{"compound": "MgTe", "space_group": "P6_3/mmc, No. 194", "method": "HSE06", "theoretical least direct gap [eV]": 2.17, "density [g/cm³]": 4.83, "energy above competing phases [meV/atom]": 58, "experimental value": "MgTe (F-43m): band gap = 3.6 eV; MgTe (phase not stated): density = 3.86 g/cm³"}
{"compound": "Sn2Hf5Se12", "space_group": "C2/m, No. 12", "method": "HSE06", "theoretical least direct gap [eV]": 1.43}
{"compound": "PaScF8", "space_group": "P-42c, No. 112", "method": "HSE06", "theoretical least direct gap [eV]": 6.19}
{"compound": "TaBaLiSe4", "space_group": "I222, No. 23", "method": "r²SCANh", "theoretical least direct gap [eV]": 2.59, "density [g/cm³]": 5.00}
{"compound": "ScTi2Cl6", "space_group": "C2", "method": "r²SCAN+U+rVV10", "theoretical least direct gap [eV]": 1.20}
{"compound": "TlAlF4·H2O", "space_group": "P-1, No. 2", "method": "r²SCAN", "theoretical least direct gap [eV]": 5.51}
{"compound": "PbCs2I2Cl2", "space_group": "I4/mmm, No. 139", "method": "HSE06", "theoretical least direct gap [eV]": 3.17, "experimental value": "optical gap = 3.01 eV (diffuse reflectance)"}
{"compound": "NbOBr3", "space_group": "P-421m", "method": "HSE06", "theoretical least direct gap [eV]": 2.97}